formula & symmetry & system & theory & remark & result & observed \\
\hline
Cu2Ti3CrS8 & R-3m, #166 & neutral chromium on the titanium site, supercell of 28 atoms & HSE06 & not the ground state; doubtful & spin polarization near EF -55.54 %; net spin magnetization integrated over the cell 8.021 μ_B & - \\
Ge4Si(101) & I4_1/amd, #141 & slab thickness 11.8 Å, H-passivated & HISS & - & electron affinity 3.11 eV & - \\
BaTiS4 & C2/c & (001) surface, 13.9 Å film & r2SCAN+D3(BJ) & - & surface energy σ 0.41 J m-2 & - \\
ScRuPtSn(100) & I-4m2, #119 & 10.7 Å slab & PBEsol & - & electron work function 4.02 eV & - \\
NbNi8(100) & I4/mmm, #139 & 3.7 Å slab & PBEsol & - & density of electronic states g(E) within roughly 0.2 eV on either side of the Fermi level 1.600 states/eV per atom; spin polarization near EF -63.01 %; highest spin moment of any atom 0.675 μ_B & - \\
ZrCu2Sn & P63/mmc & (10-10) surface, 3.7 Å film & r2SCAN & - & computed energy band gap 0.00 eV & - \\
Y2Pt8P & Cm & neutral Y-on-Pt antisite (site 2 of 5), 33-atom cell & r2SCAN & doubtful: the result may have an error that comes from the set-up or the analysis & average outward displacement of the defect's nearest neighbors 0.404 angstrom & - \\
FePd6Zn5(100) & C2/m, #12 & 13.0 Å slab & HSE06 & - & magnetization M 0.32 μ_B/atom & - \\
MgZrRhNi & F-43m, #216 & - & HSE06 & - & density of electronic states g(E) within roughly 0.4 eV on either side of the Fermi level 0.536 states/eV per atom & - \\
AgIn6Au5Sn3 & P1, #1 & neutral tin on the gold site (next to 1 Ag, 6 In and 1 Sn), supercell of 30 atoms & r2SCAN & - & average outward displacement of the defect's nearest neighbors 0.141 angstrom; maximum host-atom displacement Δr_max 0.234 angstrom & - \\
K2PbHfSe4 & P2/m & neutral Pb vacancy, 32-atom cell, from the pure elements & WC & doubtful: it includes the strain energy of another functional's geometry & formation energy E_f 2.90 eV & - \\
Zn5Se2Te3 & Imm2, #44 & - & HSE12+SOC & - & average electron effective mass 0.12 m_e & - \\
Ba3SrNi2Bi2O12 & P-4m2 & - & vdW-DF2 & - & density of electronic states g(E) within roughly 0.4 eV on either side of the Fermi level 0.407 states/eV per atom & - \\
Ba2MgF6 & I4/mmm, #139 & - & PBEsol & - & computed energy band gap 6.97 eV & - \\
Sr2Rh4NiSb3 & P-4m2, #115 & neutral strontium on the rhodium site (site 3 of 3), relative to the pure elements, supercell of 30 atoms & r2SCAN & - & formation energy E_f 1.93 eV & - \\
In3Se4 & R-3m, #166 & - & LDA & - & density of electronic states g(E) within roughly 0.4 eV on either side of the Fermi level 0.183 states/eV per atom & - \\
WMoS3Se & C2/m, #12 & sheet, N = 3 layers & rVV10 & - & cleavage energy 0.48 J m-2 & - \\
W2TiSi2C5 & R3m, #160 & neutral titanium on the tungsten site (site 2 of 2), supercell of 40 atoms & MS-PBEl & - & density of electronic states g(E) within roughly 0.4 eV on either side of the Fermi level 0.356 states/eV per atom & - \\
Y3Sc3In2N8 & Pm & Pb substituting for In (site 1 of 2), 1 in 4 & r2SCAN+rVV10 & - & ΔE_sub 2.36 eV & - \\
Pb2CdSeTe2(11-20) & P3m1, #156 & 6.6 Å slab & PET-MAD-S 1.6 (machine-learned potential) & - & surface energy σ 0.37 J m-2 & - \\
Sc2WBiO8(010) & Cmmm, #65 & 10.3 Å slab & PBEsol & - & density of electronic states g(E) within roughly 0.2 eV on either side of the Fermi level 0.115 states/eV per atom & - \\
TiTa2Ru5Al2 & P4/mmm, #123 & - & HSE06 & - & second-order elastic constant C33 474.0 GPa; second-order elastic constant C44 118.8 GPa; νH 0.258 & - \\
Ta4W3 & Cm, #8 & - & PET-OMAD-S (machine-learned potential) & - & E_f -0.06 eV per atom & - \\
MgLaAu4Zn2(10-10) & R-3m, #166 & 6.4 Å slab & r2SCAN & - & computed energy band gap 0.00 eV & - \\
ZrPtS3Se & P3m1, #156 & neutral zirconium on the platinum site, relative to the pure elements, supercell of 24 atoms & r2SCAN+rVV10 & doubtful: it includes the strain energy of another functional's geometry & formation energy E_f -2.89 eV & - \\
MgZn3O4(100) & I4/mmm, #139 & 8.5 Å slab & HISS & - & computed minimum direct band gap 4.125 eV & MgZn3O4 (alloy, P63mc): band gap = 3.83 eV (film, optical absorption) \\
RbLiZnO2 & C2/m, #12 & magnesium substitutional on zinc, 1 out of 6 & HSE06 & - & computed widest gap in the density of states around EF 3.987 eV; computed energy gap between occupied and unoccupied states 3.987 eV & - \\
Ga7AlP8 & Cm & neutral P vacancy (site 4 of 8), 32-atom cell, from the pure elements & r2SCAN+D3(BJ) & - & formation energy E_f 2.80 eV & - \\
W3TaMo2Al2 & Pmm2, #25 & - & r2SCAN & - & polycrystalline transverse sound velocity 3.247 km s⁻¹; Debye temperature (elastic) 430.4 K & - \\
Y2Cu7Al & P-4m2, #115 & silver substitutional on copper (site 2 of 5), 1 out of 28 & GAM & - & density of electronic states g(E) within roughly 0.4 eV on either side of the Fermi level 0.547 states/eV per atom & - \\
Mg7AgSi4 & Cm & far pair & LDA & - & density of electronic states g(E) within roughly 0.4 eV on either side of the Fermi level 0.266 states/eV per atom & - \\
Pd2AuGa2 & P4/mbm & (100) surface, 7.1 Å film & r2SCAN & - & mean nearest-neighbour distance 2.587 angstrom; separation of the film's two opposite outermost atomic planes 6.009 angstrom; minimum interatomic distance 2.566 angstrom & - \\